DFT results

ordered Cd0.5Zn0.5S in Cm; PBEsol; cell volume per atom 21.8 Å3/atom
ordered SnS1.5Se0.5, two-dimensional structure; PBEsol (remark: doubtful); VBM depth below vacuum 6.23 eV
Ag1 P2 Se6 W1 in C2; LDA; E_f -0.01 eV atom⁻¹
Fe3 Mn1 in P-6m2; PBE; E_f 0.04 eV atom⁻¹
silica in Fddd, +1% [100] uniaxial strain; PBEsol; cell volume per atom 13.9 Å3/atom; vs measured: unstrained SiO2 (P3221): volume = 12.54 Å³/atom (diffraction)
Ag1 La1 O3 in Pm-3m; PBEsol; density of states within about 0.2 eV of the Fermi energy 0.172 states/eV per atom
ordered Ge0.125Si0.875 in P-43m, under biaxial strain of -2.25% in the (001) plane; GFN1-xTB (tight binding); strain energy Es 9.559 meV/atom; mean in-plane stress (negative in compression) -3.131 GPa
1T-platinum disulfide in P-3m1, under biaxial strain of -2.4% in the (0001) plane; GW (G₀W₀@LDA); computed VBM–CBM gap 1.10 eV; vs measured: unstrained PtS2 (P-3m1): band gap = 0.95 eV (layer-type structure)
Al1 Ga1 O6 W1 in P-421m; SCAN (remark: doubtful: it includes the strain energy of another functional's geometry); E_f -2.52 eV atom⁻¹
ε-FeSi in P213, -2% biaxial strain in the (111) plane; GW (G₀W₀@PBE); computed smallest direct gap 0.264 eV; vs measured: unstrained FeSi (P213): smallest direct gap = 0.08 eV (single crystal, 4.2 K, infrared reflectivity and THz spectroscopy)
CdS in P63mc, on the lattice of CdSe; PET-OMAD-S (machine-learned potential); G_Hill 19.19 GPa; isotropic Young's modulus in the Voigt–Reuss–Hill (VRH) scheme 48.11 GPa; elastic stiffness coefficient c11 59.34 GPa; elastic stiffness coefficient c12 21.51 GPa; elastic stiffness coefficient c13 16.36 GPa; elastic stiffness coefficient c33 65.28 GPa; vs measured: unstrained CdS (P63mc): shear modulus = 15 GPa, Young's modulus = 45 GPa, C11 = 86.5 GPa, C13 = 51 GPa; unstrained CdS (hexagonal, P63mc): C12 = 53.2 GPa (single crystal, constant electric field); unstrained CdS (hexagonal, class 6mm, P63mc): C33 = 93.8 GPa
TaVN2 in Pmm2, -2% uniaxial strain along [100]; PBE; cell volume per atom 9.7 Å3/atom
wurtzite indium antimonide; PBEsol (remark: doubtful); G_Hill 18.80 GPa; isotropic Young's modulus in the Voigt–Reuss–Hill (VRH) scheme 49.19 GPa; elastic stiffness coefficient c11 69.23 GPa; elastic stiffness coefficient c12 35.02 GPa; elastic stiffness coefficient c13 22.87 GPa; elastic stiffness coefficient c33 84.62 GPa; vs measured: InSb (F-43m): shear modulus = 22.1 GPa (isotropic average of measured elastic constants); InSb (zincblende, F-43m): Young's modulus = 61.9 GPa (isotropic polycrystal average)
TiVO4 in Cmmm; LDA; density of states within about 0.2 eV of the Fermi energy 0.497 states/eV per atom; spin polarization around the Fermi energy 82.82 %; largest on-site spin moment 0.860 μ_B
SnZnSSe, sheet, -2% uniaxial strain in its plane, at right angles to a shortest lattice vector; HSE06; computed smallest direct gap 1.034 eV
Cu1 Mn1 S2 in R-3m; PBEsol; cell volume per atom 15.7 Å3/atom
NbW3S8 in Pmm2, +0.75% shear strain between [100] and [001]; PBE+D3(BJ); density of states within about 0.4 eV of the Fermi energy 0.229 states/eV per atom; strain energy Es 0.271 meV/atom; tangential stress 0.673 GPa
F2 Fe1 Li1 O1 in C2/c; PBE+U; magnetization M 0.00 μB/atom
orthorhombic magnesium silicon nitride in Pna21; PBEsol; unit-cell edge length a 5.277 Å; lattice parameter b 6.470 Å; length of lattice vector c 4.994 Å; calculated density 3.132 g cm⁻³; mean nearest-neighbour distance 1.827 Å; minimum distance from Mg to any other atom 2.070 Å; vs measured: a = 5.272, b = 6.473, c = 4.986 Å (300 K, time-of-flight neutron powder diffraction, on the paper's own axes), density = 3.12 g/cm³ (X-ray density, X-ray powder diffraction)
ordered Ga1.5Al0.5O3 in R3; RPBE (remark: doubtful: it includes the strain energy of another functional's geometry); E_f -1.87 eV atom⁻¹
Al6 As1 N5 in P3m1; PBEsol; cell volume per atom 12.3 Å3/atom
Na9 Sn4 in Cmcm, strained +1.5% in shear between [010] and [001]; r2SCAN+D3(BJ); density of states within about 0.4 eV of the Fermi energy 0.282 states/eV per atom
KH2N in P42/ncm; optB88-vdW; conduction-band effective mass 0.40 m_e
beryllium chloride in P-3m1; rSCAN (remark: doubtful: it includes the strain energy of another functional's geometry); total-energy difference E − E_Ibam 267.2 meV/atom
InGaAl2Sb4 in Cm, -0.5% uniaxial strain along [001]; HSE06@PBE; computed smallest direct gap 1.095 eV
BiTaO4 in Cmmm, started as Cmmm; PBE (remark: doubtful: it includes the strain energy of another functional's geometry); E_f -2.10 eV atom⁻¹
InGaAsSb in R3m; PBE+D3(BJ); density of states within about 0.2 eV of the Fermi energy 0.104 states/eV per atom
S2 Se2 Sn1 Ta1 in P3m1; PBE+D3(BJ); calculated density 6.714 g cm⁻³; mean nearest-neighbour distance 2.583 Å; unit-cell edge length a 3.499 Å; length of lattice vector c 12.17 Å; ⟨dNN⟩ (Sn site, 6-fold coordination) 2.649 Å
B1 Ga2 P3 in Imm2, at p = 20 GPa; GLLB-SC; computed VBM–CBM gap 0.97 eV
Fe2 Ga1 in Cmmm; PBEsol; cell volume per atom 11.8 Å3/atom
CdZnTe2 in P-4m2; GW (G₀W₀@PBE); computed smallest direct gap 1.397 eV
F6 Hf1 Ni1 in Fm-3m; PBEsol; largest on-site spin moment 1.746 μ_B